- cubic ordered AlSb0.25As0.75 (P-43m): GGA-PBEsol theoretical density 3.860 g/cm3, ⟨dNN⟩ 2.499 Å, a 5.804 Å, mean interatomic distance between arsenic and its 4 nearest neighbouring atoms 2.484 Å, mean interatomic distance between antimony and its 4 nearest neighbouring atoms 2.606 Å
- cubic Rb2NaRhF6 (Fm-3m): r²SCAN theoretical density 4.507 g/cm3, ⟨dNN⟩ 2.217 Å, a 8.460 Å, average of the 12 shortest interatomic distances from the Rb site 2.994 Å; vs lab value: density = 4.42 g/cm³ (elpasolite, powder), a = 8.492 Å (diffraction)
- rhombohedral MgSnN2 (R-3m): GGA-PBEsol theoretical density 6.330 g/cm3, ⟨dNN⟩ 2.226 Å, a 3.168 Å, c-axis length 15.48 Å, average of the 6 shortest interatomic distances from the Sn site 2.214 Å
- trigonal CaGaGeH (P3m1): GGA-PBEsol theoretical density 4.490 g/cm3, ⟨dNN⟩ 2.078 Å, a 4.104 Å, c-axis length 4.650 Å, average of the 3 shortest interatomic distances from the Ca site 2.387 Å; vs lab value: a = 4.151, c = 4.8 Å (diffraction)